Simulation summary

- Rb3Re3AuAs3 (rubidium rhenium gold arsenide) in P63/m: HSE06 calculated band gap Eg 0.00 eV
- B3Se4S in P21/c: HSE06 calculated band gap Eg 2.51 eV
- BiCoS3 (bismuth cobalt sulfide) in Pnma: HSE06 calculated band gap Eg 0.86 eV
- Hg2OF2 in Cmcm: HSE06 calculated band gap Eg 1.43 eV
- HgTiO3 (mercury titanium oxide) in R-3c: r2SCANh calculated band gap Eg 2.64 eV
- AgCoTiS4 (silver cobalt titanium sulfide) in Imma: r2SCAN calculated band gap Eg 0.16 eV
- Sr2K2NF3 in R-3m: HSE06 calculated band gap Eg 2.31 eV
- Ra3AsAt3 in Pmmm: HSE06 calculated band gap Eg 1.68 eV
- LaGaAl in I41md: r2SCAN calculated band gap Eg 0.00 eV
- K2NiO3 (potassium nickel oxide) in Cmcm: r2SCAN+rVV10 calculated band gap Eg 0.22 eV
- KPbF3 (potassium lead fluoride) in R3c: HSE06+D3 calculated band gap Eg 5.31 eV
- KP3O8 in P-3: GW (G0W0 from r2SCAN) calculated band gap Eg 9.11 eV
- AgCrSe2 (silver chromium selenide) in Fd-3m: r2SCAN calculated band gap Eg 0.11 eV [lab value: AgCrSe2 (ordered layered phase, R3m): band gap 0.5 eV (single crystal, optical conductivity from reflectivity)]
- cubic MnSrO3: HSE06 calculated band gap Eg 1.94 eV [lab value: MnSrO3 (4H hexagonal perovskite, P63/mmc): band gap 2.5 eV (film, UV-Vis transmission)]
- GaPO4 in Cc: r2SCAN0 calculated band gap Eg 8.05 eV [lab value: GaPO4 (P3121): band gap 7.1 eV]
- Sc3Pt4In intermetallic in R-3m: r2SCAN calculated band gap Eg 0.00 eV
- Cr2SbAsO6 in R3: r2SCAN calculated band gap Eg 2.60 eV
- AgFeCl3 in R3c: HSE06 calculated band gap Eg 3.58 eV
- SrB2C4 in Amm2: HSE06 calculated band gap Eg 0.22 eV
- Ba5Nb4O15 (barium niobium oxide) in P-3m1: HSE06 calculated band gap Eg 4.26 eV [lab value: band gap 3.85 eV (layered perovskite)]
- OsBa3ON4 in P63mc: HSE06 calculated band gap Eg 3.38 eV
- BaHPO4·H2O in P21: HSE06 calculated band gap Eg 6.66 eV
- MgI2O6 in P21: PBE0 calculated band gap Eg 5.90 eV
- Cs2PtI4 (cesium platinum iodide) in P4/mmm: HSE06 calculated band gap Eg 2.42 eV
- NiKAsO4 in R-3: HSE06 calculated band gap Eg 4.78 eV
- Sr2(SO4)2·H2O in P3121: DD-r2SCANH with spin-orbit coupling calculated band gap Eg 10.16 eV
- AuHgTeCl in P21/m: HSE06 calculated band gap Eg 1.17 eV
- ScTeI in P3m1: HSE06 calculated band gap Eg 2.08 eV
- cubic perovskite SrCrO3 in Pm-3m: r2SCAN+U calculated band gap Eg 0.00 eV
- K2Ge2O5 in R3: r2SCAN calculated band gap Eg 3.59 eV
- USb2O6 in C2/m: HSE06 calculated band gap Eg 2.60 eV
- beta-BaZn2As2 in I4/mmm: HSEsol calculated band gap Eg 0.15 eV [lab value: band gap 0.23 eV (tetragonal ThCr2Si2-type (beta), ceramic, four-probe dc conductivity)]